With r2SCAN+rVV10, we obtain for thallous selenite (C2/m) a density of 7.32 g/cm³ and a cohesive energy of 3.58 eV/atom.
With BEEF-vdW, we obtain for FFeH2O2 (C2) a net magnetic moment of 0.00 μB/atom.
With a Pourbaix diagram (r2SCAN+U, with tabulated energies of ions and oxides), we obtain for KNaNi2O4 (C2/m) (pH: 13) a driving force to decompose in water at pH 13 and 1.23 V of 0.28 eV per atom, a share of its atoms other than O and H that dissolve or leave as gas at pH 13 and 1.23 V of 50 % and a volume of the solids with oxygen that it turns into at pH 13 and 1.23 V, over its own of 0.7.
Calculations on AsCrO6V (P4_2nm) with r2SCAN yield a computed band gap of 0.77 eV.